Calculated properties

Task: estimate the HSE06 result for Ba2TiZrO6 (P4/mmm).
Answer: calculated direct band gap 3.828 eV

Measurements on CdBr2 (R-3m) find an optical gap of 4.96 eV (lowest exciton absorption band).
Task: estimate the optB88-vdW result for CdCl2-type CdBr$_{2}$.
Answer: calculated direct band gap 2.687 eV

Q: What does r²SCAN give for tetragonal sodium silver chloride NaAgCl$_{2}$ (P4/mmm, tetragonal) (+2.4% (110) biaxial strain)?
A: The calculated direct band gap is 3.926 eV.

Q: What does HSEsol give for tetragonal YSi$_{2}$TaO$_{8}$ (I$\bar{4}$m2, tetragonal)?
A: The calculated direct band gap is 5.378 eV.

Task: estimate the MS2 result for a sheet of ZrPtS2Se2.
Answer: calculated direct band gap 1.366 eV

Q: What does GGA-PBE give for monoclinic ordered Hf$_{0.5}$Zr$_{0.25}$Ti$_{0.25}$O$_{2}$ (P2, monoclinic) (ε_[001] = +0.8%, uniaxial)?
A: The calculated direct band gap is 2.995 eV.

Task: estimate the HSE06 result for monoclinic ordered Ge$_{0.25}$Si$_{0.75}$O$_{2}$ (C2, monoclinic).
Answer: calculated direct band gap 6.563 eV

Q: What does revTPSS give for orthorhombic ordered Ba$_{0.5}$Sr$_{0.5}$ZrO$_{3}$ (Pmm2, orthorhombic)?
A: The calculated direct band gap is 3.485 eV.